formula	symmetry	case	method	remark	result	experiment
BaCu2SnS4	C2	-	r2SCAN meta-GGA	-	high-frequency dielectric constant ε∞ 6.50; ionic dielectric constant 3.90; refractive index (RI) 2.55; birefringence Δn 0.533; below-gap reflectance 0.191; electronic polarizability volume 29.9 Å³ per formula unit	BaCu2SnS4 (trigonal P31): electronic permittivity 4.8 (film, spectroscopic ellipsometry)
PdNi3Ti2HfAs4	Pm, No. 6	evaluated at temperature T = 600 K	r2SCAN meta-GGA	metallic, and in good metals electrons carry most of the heat; the lattice part leaves out scattering by electrons, so may be too high	a-axis κph within one 100 nm crystallite 1.3 W/m·K; lattice thermal conductivity along the b axis within a single 100 nm grain 2.0 W/m·K; κL ∥ c (within one 100 nm grain) 1.7 W/m·K	-
BaB2S4	Cc, No. 9	-	r2SCAN meta-GGA	-	high-frequency dielectric constant ε∞ 4.53; ionic dielectric constant 4.43; refractive index (RI) 2.13; birefringence Δn 0.156; below-gap reflectance 0.130; electronic polarizability volume 19.6 Å³ per formula unit	-
Mn2Rb3Br7	I4/mmm, No. 139	-	r2SCAN+U+rVV10	-	total magnetic moment per atom 0.00 μB/atom	-
NaFe3S2O14H6	C2, No. 5	-	r2SCAN+U	-	rms vibrational amplitude of sodium along a single axis at T = 298 K 0.305 Å; rms vibrational amplitude of iron along a single axis at T = 298 K 0.083 Å; rms vibrational amplitude of hydrogen along a single axis at T = 298 K 0.158 Å; rms vibrational amplitude of sulfur along a single axis at T = 298 K 0.083 Å; rms vibrational amplitude of oxygen along a single axis at T = 298 K 0.105 Å	-
indium trifluoride (InF3)	Pm-3m, No. 221	-	r2SCAN meta-GGA	-	Fröhlich coupling constant α for electrons 3.80; Eb (electron polaron) 169 meV; electron polaron effective mass 1.0 m_0; Fröhlich coupling constant α for holes 11.4; averaged LO-phonon energy ELO 42 meV	-
Ta2Zn3O8	C2/c, No. 15	p-type carriers	r2SCAN with spin–orbit coupling	The holes are so heavy that they may hop rather than move in bands, which the calculation assumes	S (300 K, doping 1e+18 cm⁻³) 763 uV/K; S (300 K, doping 1e+19 cm⁻³) 564 uV/K; S (300 K, doping 1e+20 cm⁻³) 366 uV/K; S (300 K, doping 1e+21 cm⁻³) 172 uV/K	-
NaGeNbO5	P21/c, No. 14	-	r2SCAN meta-GGA	-	rms vibrational amplitude of sodium along a single axis at T = 0 K 0.072 Å; rms vibrational amplitude of germanium along a single axis at T = 0 K 0.036 Å; rms vibrational amplitude of niobium along a single axis at T = 0 K 0.033 Å; rms vibrational amplitude of oxygen along a single axis at T = 0 K 0.059 Å	-
RuZrI6	P31m, No. 157	evaluated at temperature T = 300 K	r2SCAN+rVV10	-	lattice thermal conductivity 1.4 W/m·K; isotopically pure lattice thermal conductivity 1.4 W/m·K; phonon thermal conductivity κph in grains of size 100 nm 1.1 W/m·K; lattice thermal diffusivity αL 1.3 mm²/s; volumetric specific heat at constant volume 1.12 MJ/(m³ K); heat-capacity-weighted anharmonic linewidth (% of frequency) 1.9	-
LiZn(CO3)(OH)	Pmn21, No. 31	-	r2SCAN meta-GGA	-	isochoric specific heat capacity (298 K) 0.799 J g⁻¹ K⁻¹	-
Dion–Jacobson Ta2NdCsO7	P4/mmm, No. 123	-	r2SCAN meta-GGA	4f levels left out	computed bandgap 2.62 eV	Ta2NdCsO7 (phase not stated): band gap 4.4 eV (powder)
InAgSiSe4	I-4, No. 82	evaluated at temperature T = 300 K	r2SCAN+rVV10	-	a-axis lattice thermal conductivity 1.4 W/m·K; κL,b 1.4 W/m·K; lattice part of the thermal conductivity along c 1.6 W/m·K	-
Ba4Se3S	R-3m, No. 166	conduction electrons	r2SCAN with spin–orbit coupling	-	peak τ-scaled power factor σS²/τ at 300 K 10 ×10¹⁰ W/(m K² s); peak τ-scaled power factor σS²/τ at 600 K 28 ×10¹⁰ W/(m K² s); peak τ-scaled power factor σS²/τ at 900 K 46 ×10¹⁰ W/(m K² s)	-
Zn8Se7S	F-43m, No. 216	p-type carriers	PBEsol on HSE06 bands with spin–orbit coupling	-	total DOS mass md* at T = 300 K 1.0 m_0; effective DOS N_eff (T = 300 K) 2.6 ×10¹⁹ per cm³; model-predicted Seebeck coefficient α at a doping level of 1e18 cm⁻³ and T = 300 K 450 uV/K; highest model-predicted power factor (PF) at 300 K 9.2 μW/(cm K²); high-frequency dielectric constant ε∞ 6.10; static dielectric constant ε0 9.2	-
AlZn2AgO4	I-42m, No. 121	-	r2SCAN meta-GGA	-	rms vibrational amplitude of silver along a single axis at T = 0 K 0.049 Å; rms vibrational amplitude of zinc along a single axis at T = 0 K 0.044 Å; rms vibrational amplitude of aluminum along a single axis at T = 0 K 0.045 Å; rms vibrational amplitude of oxygen along a single axis at T = 0 K 0.055 Å	-
WFrF6	C2/c, No. 15	-	r2SCAN+U	without LO-TO splitting	ω_max(Γ) 682 1/cm	-